1. ThB6 (thorium hexaboride) [Pm-3m], (3 1 1) slab, 3.7-Å-thick slab: PBEsol DOS near E_F (about ±0.2 eV) 0.435 states/eV per atom
2. ZrSiC2 [Pmc21], (0 1 0) slab, 6.2-Å-thick slab: PBE surface formation energy 1.82 J m-2
3. ordered HgS0.5Se0.5 [P3m1], Al dopant on a Hg site (AlHg) (site 3 of 6), site fraction 1/18: MACE-MPA-0 (machine-learned potential) substitution energy E_sub -1.77 eV
4. InGaZnO4 (indium gallium zinc oxide) [R3m], Hg dopant on a Ga site (HgGa), site fraction 1/4: PBEsol (remark: doubtful) total magnetization of the cell 0.904 μ_B
5. ordered K0.5Rb1.5NiO2 [Amm2]: PBE magnetic moment 0.40 Bohr magnetons per atom
6. HfSSe [C2/m]: r2SCAN+D3(BJ) (remark: doubtful) CBM effective mass 0.50 mₑ
7. Na3SbS4 [I-43m]: r²SCAN mean atomic volume 23.0 A^3/atom; vs observed: Na3SbS4 (P-421c): volume 23.39 Å³/atom (diffraction)
8. AlBN2 [R3m], (11-20) slab, 5.7-Å-thick slab: rev-vdW-DF2 (remark: doubtful: it includes the strain energy of another functional's geometry) surface formation energy 0.64 J m-2
9. ordered Sn1.5Ge0.5C [P63mc]: AM05 DOS near E_F (about ±0.4 eV) 0.219 states/eV per atom
10. YIn3As2Br6 [Fmmm]: PBEsol DOS near E_F (about ±0.4 eV) 0.454 states/eV per atom
11. ScHf3 [P63/mmc], (10-10) surface, 11.1 Å film: PBE mean distance to the closest neighbouring atom 3.087 Å, geometric slab thickness excluding atomic radii 9.298 Å, shortest interatomic contact 3.045 Å
12. ordered Ga0.6Al0.4As0.4Sb0.6 [Cm], neutral Sb-on-Al antisite defect (SbAl) (next to 4 Sb), 30 atoms/cell: PBEsol computed HOMO-LUMO gap 0.000 eV
13. B3 aluminium phosphide: PBEsol computed direct band gap 3.152 eV; vs observed: smallest direct gap 3.6 eV (298 K)
14. ordered PbSe0.8Te0.2 [R-3m], (11-20) slab, 6.5-Å-thick slab: PBEsol E_vac − E_F 4.36 eV
15. lautite (CuAsS), (0 1 0) slab, 7.5-Å-thick slab: PBEsol surface formation energy 0.51 J m-2
16. TiTaAlC [P-3m1], neutral C vacancy (next to 6 Ta), 32-atom cell: r²SCAN DOS near E_F (about ±0.4 eV) 0.374 states/eV per atom
17. W2Nb2C3 [I4/mmm]: PBEsol DOS near E_F (about ±0.4 eV) 0.486 states/eV per atom
18. alpha-moly disilicide, neutral C interstitial defect (C_i), Si-rich environment, 27 atoms per supercell: SevenNet-l3i5 (machine-learned potential) defect formation energy 2.57 eV
19. InGaAlN3 [P3m1], (0001) biaxial strain ε_∥ = -1.5%, ordered-cell indexing: HSE06@PBE computed width of the largest electronic gap close to E_F 1.804 eV, computed HOMO-LUMO gap 1.804 eV
20. AuGa [Pnma], (0 0 1) slab, 6.5-Å-thick slab: PBE E_vac − E_F 4.00 eV
21. HfTiVMoO8 [P2]: PBE (remark: doubtful: the cell and its end members may not have kept one structure) formation energy referenced to the P2 phases of HfTiV2O8 and HfTiMo2O8 -18.42 meV per atom
22. GeO2 (germanium oxide) [P43212], (0 0 1) slab, 5.5-Å-thick slab: PBE mean distance to the closest neighbouring atom 1.732 Å, geometric slab thickness excluding atomic radii 5.253 Å, shortest interatomic contact 1.662 Å
23. MnSnGe [P4/nmm]: LDA (remark: not the ground state) DOS near E_F (about ±0.2 eV) 0.960 states/eV per atom, spin polarization ratio near the Fermi energy -38.27 %, largest local magnetic moment (spin contribution) 2.595 μ_B
24. ordered PtGe0.5Si0.5 [Pmc21], (0 1 0) slab, 11.9-Å-thick slab: LDA DOS near E_F (about ±0.2 eV) 0.425 states/eV per atom